{"compound": "trigonal Hg₃STe₂", "space_group": "P3m1, no. 156", "method": "HSE06", "calculated band gap Eg [eV]": 0.00}
{"compound": "tetragonal ordered Ga₀.₅Al₀.₅As", "space_group": "P4̄m2, no. 115", "system": "+1.8% shear, axes [100] and [001]", "method": "PBEsol", "effective mass of electrons [m₀]": 0.07}
{"compound": "cubic LiLuRhSb", "space_group": "F4̄3m, no. 216", "method": "HLE16", "effective mass of electrons [m₀]": 0.27}
{"compound": "L12 Fe₃Pt", "method": "r2SCAN", "mean carrier speed at the Fermi energy [10⁵ m/s]": 3.057, "spin polarization near EF [%]": -79.55, "largest on-site spin moment [μB]": 3.050, "measured": "ordered moment = 2.7 μB (Cu3Au type, for Fe, 4.2 K, atomically ordered)"}
{"compound": "monoclinic Mg₂GaAl₂", "space_group": "P2/m, no. 10", "method": "PET-MAD-S 1.6 (machine-learned potential)", "cell volume per atom [A^3/atom]": 18.5}
{"compound": "rhombohedral CSi₅", "space_group": "R32, no. 155", "system": "ε_biax = -1% in the (0001) plane", "method": "MS2", "calculated band gap Eg [eV]": 0.61}
{"compound": "monoclinic Fe₆PtPd", "space_group": "C2/m, no. 12", "system": "P4/mmm-ordered", "method": "PBEsol", "density of states within about 0.4 eV of the Fermi energy [states/eV per atom]": 1.189, "spin polarization near EF [%]": -36.59, "largest on-site spin moment [μB]": 2.671}
{"compound": "Fe3In", "space_group": "P63/mmc", "system": "spins up-up-down", "method": "rMS-RPBEl", "magnetization M [μB/atom]": 0.52}
{"compound": "tetragonal FePt₃", "space_group": "I4/mmm, no. 139", "system": "ε_biax = +0.75% in the (001) plane", "method": "HSE12s", "remark": "doubtful", "cell volume per atom [A^3/atom]": 14.9, "measured": "unstrained FePt3 (Pm-3m): volume = 14.42 Å³/atom (diffraction)"}
{"compound": "orthorhombic YBO₂Se", "space_group": "Cmc2₁, no. 36", "system": "+2.4% [010] uniaxial strain, lateral dimensions fixed", "method": "MACE-MPA-0+D3(BJ) (machine-learned potential)", "strain energy [meV/atom]": 1.533, "axial stress under uniaxial loading (tensile positive) [GPa]": 1.036}
{"compound": "tetragonal Mg₂SnTe₄", "space_group": "I4̄2m, no. 121", "method": "PBEsol", "ΔHf [eV per atom]": -0.47}
{"compound": "orthorhombic AuSbTe₂", "space_group": "Cmmm, no. 65", "method": "PET-MAD-S 1.6 (machine-learned potential)", "bulk elastic modulus [GPa]": 62}
{"compound": "rhombohedral disilver oxide", "space_group": "R3̄m, no. 166", "system": "ε_biax = +2.4% in the (0001) plane", "method": "vdW-DF2", "cell volume per atom [A^3/atom]": 17.0, "measured": "unstrained Ag2O (Pn-3m): volume = 17.98 Å³/atom (diffraction)"}
{"compound": "CaSbAsO6", "space_group": "P-31m", "method": "HSE06", "calculated min. direct gap [eV]": 4.845}
{"compound": "tetragonal ordered Ga₀.₅Al₀.₅Se", "space_group": "I4/mcm, no. 140", "system": "ε_biax = +1% in the (001) plane", "method": "PBEsol", "calculated band gap Eg [eV]": 0.00}
{"compound": "Ge6SSe2Te3", "space_group": "C2/m", "method": "HSE06@PBE", "calculated band gap Eg [eV]": 0.55}
{"compound": "orthorhombic Hg₃Be₂Se₄Te", "space_group": "Imm2, no. 44", "system": "at the lattice parameters of Cd₃Be₂Se₄Te", "method": "HSE06", "⟨dNN⟩ [Å]": 2.406, "Hg-site bond length averaged over the 4 nearest neighbours [Å]": 2.697}
{"compound": "tetragonal HfTiNbGa", "space_group": "P4mm, no. 99", "method": "PET-MAD-S 1.6 (machine-learned potential)", "remark": "without LO-TO splitting", "top zone-centre optical mode [cm^-1]": 239}
{"compound": "triclinic Y₃GaSe₄S₂", "space_group": "P1, no. 1", "system": "ε_biax = +3.6% in the (001) plane", "method": "PBEsol", "calculated band gap Eg [eV]": 1.33}
{"compound": "rhombohedral Nb₂Fe₃Sn₂", "space_group": "R3m, no. 160", "method": "HSE06", "ΔHf [eV per atom]": 0.31}
{"compound": "monoclinic C₄H₇BrINTe₂", "space_group": "Cc, no. 9", "system": "pressurized to 3 GPa", "method": "MS-B86bl", "effective mass of electrons [m₀]": 1.75}
{"compound": "trigonal Cu₂Al₃", "space_group": "P3̄m1, no. 164", "system": "ε_biax = -0.8% in the (101̄0) plane", "method": "HSE06", "density of states within about 0.2 eV of the Fermi energy [states/eV per atom]": 0.179}
{"compound": "orthorhombic Fe₃CoPtNi₇", "space_group": "Pmmm, no. 47", "method": "HSE12s", "density of states within about 0.4 eV of the Fermi energy [states/eV per atom]": 0.234, "spin polarization near EF [%]": -26.02, "largest on-site spin moment [μB]": 3.551}
{"compound": "orthorhombic NdNiAl₂", "space_group": "Cmcm, no. 63", "system": "+1% [001] uniaxial strain", "method": "PBEsol", "remark": "doubtful: the cells may be in different spin or electronic states, so their differences needn't come from the stated change", "strain energy [meV/atom]": 0.600}